First-principles data

PBEsol predicts that hexagonal USi2 (+1% equibiaxial strain in (10-10)) has a mean atomic volume of 17.5 Å³ per atom. In experiments on unstrained USi2 (P6/mmm), the volume is 20.08 Å³/atom (diffraction).